Simulation summary

compound	space group	case	functional	remark	magnetic moment per atom [μ_B/atom]	lab value
MnFeAlAs	P21	+1% uniaxial strain along [100]	LAK	-	1.13	-
CrFe2B3	Amm2	-	SCAN	-	0.78	-
RhCo	P-6m2	-	MS2	-	1.30	-
RuCoPtAg	Pmmm	at 3 GPa	LDA (VWN)	-	0.63	-
Heusler MnFe2Si	-	-	LAK	-	1.53	saturation moment per atom 0.625 μB (isothermal magnetization at 100 K)
ordered Ti0.5Zr0.5N	P-6m2	-	GGA-PBE	-	0.13	-
alpha-MnTe	P63/mmc	on the lattice of CrTe	revTPSS	-	2.19	-
CdMnO2	R-3m	-	revPBE	not the ground state	1.24	-
CrMn2AlN	P4/mmm	on the lattice of CrMn2GaN	rSCAN	-	0.72	-
orthorhombic YCrO3	-	+3% biaxial strain in the (001) plane, other dimensions held	GGA-PBEsol	not the ground state	0.60	-
LaTeVO6	Cc	-	PBE+U	-	0.22	-
CsKMoF6	F-43m	+2.4% uniaxial strain along [111]	LDA	-	0.22	-
CuPtCrF6	P-31c	-	r²SCAN	-	0.38	-
Mn2OF3	Imma	-	r²SCAN	-	1.50	-
FeCoPtNi	Pmm2	-	GGA-PBE	-	1.37	FeCoPtNi (alloy, Fm-3m): saturation moment per atom 1.452 μB (50 K, isothermal magnetization)
MoVSe4	Pc	on the lattice of ZrVSe4	GGA-PBEsol	-	0.16	-